First-principles data

When krypton (Kr) (space group P6$_3$/mmc) is calculated with HSE06+BSE, the lowest direct exciton binding energy is 2.060 eV, the optical gap (lowest bright exciton) is 6.581 eV and the refractive index at 589 nm including excitonic effects is 1.442. When Kr (solid, Fm-3m) is measured, the exciton binding energy is 1.5 eV (single crystal, n=1 Frenkel exciton) and the refractive index is 1.346 (at 546.1 nm, solid at the triple point). We ran evGW0@r2SCAN on CdPb$_4$S$_3$Se$_2$ (space group I4/mmm) (uniaxial [001] strain of +1.2%) and found that its calculated lowest direct band-gap energy E$_{dir}$ is 1.118 eV. When tungsten(IV) sulfide (WS$_2$) (space group P$\bar{6}$m2) (under an applied pressure of 4.5 GPa) is calculated with rev-vdW-DF2, the cell volume per atom is 18.2 Å³ per atom. In the lab, WS2 (R3m) at ambient pressure shows a volume of 17.74 Å³/atom (diffraction). We ran PBEsol on Ga$_3$Cu$_2$Fe (space group P4/mmm) and found that its lowest Γ-point phonon frequency excluding acoustic modes (imaginary reported as negative) is 88.34 cm^-1. We ran vdW-DF-C09 on Ru$_8$W (space group I4/mmm) and found that its D(E) averaged from about 0.2 eV below to about 0.2 eV above E$_F$ is 1.066 states/eV per atom. When Ge$_6$H$_{22}$N$_2$O$_6$P$_2$ (space group P2$_1$/c) is calculated with GW (G₀W₀@r2SCAN), the calculated lowest direct band-gap energy E$_{dir}$ is 6.158 eV. We ran HSE06 on PdZrCa$_2$O$_6$ (space group Fm$\bar{3}$m) and found that its calculated lowest direct band-gap energy E$_{dir}$ is 3.361 eV. When C$_{11}$H$_{17}$NS$_3$ (space group P1) is calculated with r2SCAN+D3(BJ), the calculated bandgap energy is 3.24 eV. When SnHf$_3$Cd$_4$O$_{12}$ (space group P$\bar{1}$) (uniaxial [001] strain of +3%) is calculated with HSE06, the calculated bandgap energy is 3.68 eV. When HgAg$_2$SiSeTe$_3$ (space group P1) is calculated with EV93, the CBM effective mass is 0.24 m0. We ran PBEsol+D3 on BaSrCa4P2Bi2 (space group I4mm) and found that its calculated bandgap energy is 1.09 eV. When ZnCu$_2$GeTe$_4$ (space group Ama2) (uniaxial [010] strain of +1.5%) is calculated with SG4, the cell volume per atom is 26.6 Å³ per atom.